{"formula": "sodium yttrium sulfide", "sg": "R-3m, no. 166", "observed": "NaYS2 (R-3m): band gap = 4.01 eV (doped, band edge in photoluminescence excitation)", "xc": "HSE06", "computed bandgap [eV]": 3.27}
{"formula": "Na2O3Sn2", "sg": "Pmc21, no. 26", "xc": "HSE06", "computed bandgap [eV]": 1.21}
{"formula": "NaScSe2", "sg": "R-3m, no. 166", "xc": "HSE06", "computed bandgap [eV]": 2.17}
{"formula": "thallium magnesium trifluoride", "sg": "Pm-3m, no. 221", "xc": "HSE06 with spin-orbit coupling", "computed bandgap [eV]": 5.02}
{"formula": "TlLaOF2", "sg": "R-3m", "xc": "HSE06", "computed bandgap [eV]": 3.04}
{"formula": "antifluorite K2O", "sg": "Fm-3m", "xc": "HSE06", "computed bandgap [eV]": 3.15}
{"formula": "LiSnIO6", "sg": "P312", "xc": "HSE06", "computed bandgap [eV]": 2.58}
{"formula": "CaHRaSb", "sg": "P4/nmm, no. 129", "xc": "HSE06", "computed bandgap [eV]": 1.07}
{"formula": "Ba2PPt2Si", "sg": "P21, no. 4", "xc": "r²SCAN", "computed bandgap [eV]": 0.00}
{"formula": "GaHgInS4", "sg": "I-4, no. 82", "observed": "GaHgInS4 (hexagonal): band gap = 2.41 eV", "xc": "r²SCAN", "computed bandgap [eV]": 1.79}
{"formula": "plumbous iodide", "sg": "Fm-3m, no. 225", "observed": "PbI2 (hexagonal, P-3m1): band gap = 2.57 eV", "xc": "HSE06", "computed bandgap [eV]": 2.37}
{"formula": "Cu2Si2Ti", "sg": "I4/mmm, no. 139", "xc": "r²SCAN", "computed bandgap [eV]": 0.00}